Calculated properties

formula  symmetry  case  measured  functional  remark  result
Nb6TaZn  I4/mmm  -  -  PET-OMat-S (machine-learned potential)  -  bulk modulus 154 GPa
CoAsS  Pmn2₁, no. 31  shear strain of +3.6% between the [010] and [001] directions  -  PBEsol  -  N(E) within ~0.2 eV of EF 0.090 states/eV per atom; energy relative to the unstrained structure 7.846 meV/atom; τ_shear 4.886 GPa
As₃PS₆  Pm, no. 6  -  -  rVV10  without LO-TO splitting  highest Γ-point phonon frequency 412 1/cm
ScAuO₂  R3̄m, no. 166  -  -  PBEsol  -  mh* (harmonic average over directions) 0.349 m0; Voigt–Reuss–Hill shear modulus 43.34 GPa; aggregate Young's modulus Y (VRH) 118.6 GPa; stiffness matrix element C11 209.4 GPa; stiffness matrix element C12 76.37 GPa
WC-type HfS  -  (112̄0)-plane biaxial strain: +2.4%  -  LDA  -  N(E) within ~0.2 eV of EF 0.054 states/eV per atom
MgCdO₂  I4̄2d, no. 122  -  -  LDA  -  Debye temperature ΘD from the average sound velocity 340.9 K
TaNbW₂Mo₈  P1̄, no. 2  -  -  HSE06  -  theoretical band-gap energy 0.00 eV
Na₂CdSTe  Cm, no. 8  -  -  PBEsol  -  volume per atom 25.7 Å³ per atom
TaNb₂B₆  R3̄m, no. 166  -  -  PET-OMAD-S (machine-learned potential)  -  E_f -0.77 eV/atom
BaZnIn₃  I4̄m2, no. 119  -  -  PET-MAD-S 1.6 (machine-learned potential)  -  E_f -0.45 eV/atom
Zn2SiO4-III  Pnma  -  Zn2SiO4 (R-3): volume 12.46 Å³/atom (diffraction)  N12  -  volume per atom 12.4 Å³ per atom
TiIrRhAl₆  P4mm, no. 99  -  -  PBEsol  -  bulk modulus 118 GPa
LuPtP  P-6m2  on the lattice of YPtP  -  r²SCAN  -  lowest optical phonon frequency at Γ (imaginary shown as negative) 42.64 1/cm
ScGa₂Al₃  P4̄m2, no. 115  -  -  HSE06  without LO-TO splitting  highest Γ-point phonon frequency 324 1/cm
Rb3Cr3Se5S  Cm  -  -  PBEsol  -  Hill-averaged Poisson ratio 0.257; vL (polycrystal) 4.230 km/s; vt (polycrystal) 2.419 km/s; Debye temperature ΘD from the average sound velocity 280.1 K
BaNi₃Ga₂  P6/mmm, no. 191  -  -  MACE-MPA-0 (machine-learned potential)  -  bulk modulus 73 GPa
Ca₂GaNbO₆  I4/m, no. 87  -  -  HSE06  -  density ρ 4.891 g/cm3; average nearest-neighbor distance 2.056 Å; length of lattice vector a 5.424 Å; lattice constant c 7.820 Å; average nearest-neighbor distance at the 12-coordinate Ca site 2.743 Å
MgZnO₂  I4̄2d, no. 122  -  -  LDA  -  max. Γ phonon freq. (computed cell) 570.4 1/cm
VGaRu₂  P4/mmm, no. 123  -  -  HSE06  without LO-TO splitting  highest Γ-point phonon frequency 277 1/cm
Si3C  P-3m1  +2% uniaxial strain along [11-20]  -  GFN1-xTB (tight binding)  -  volume per atom 16.5 Å³ per atom
Ca₅B₃O₉F  Cm, no. 8  under 4 GPa pressure  Ca5B3O9F (Cm): a = 8.129, b = 16.051, c = 3.539 Å (diffraction structure determination, on the paper's own axes)  r²SCAN  -  length of lattice vector a 8.037 Å; lattice parameter b 15.83 Å; lattice constant c 3.483 Å; density ρ 3.020 g/cm3; average nearest-neighbor distance 1.674 Å; shortest F–neighbor distance in the first coordination shell 2.334 Å
CaFe2O4-type SrIn₂O₄  -  -  volume 13.10 Å³/atom (diffraction)  PBEsol  -  volume per atom 13.2 Å³ per atom
GePbSi₂C₃Sn  Cm, no. 8  -  -  r²SCAN  -  volume per atom 15.9 Å³ per atom
In₂Ga₃Sb₅  I4̄m2, no. 119  -  -  HSE06  -  E_f -0.23 eV/atom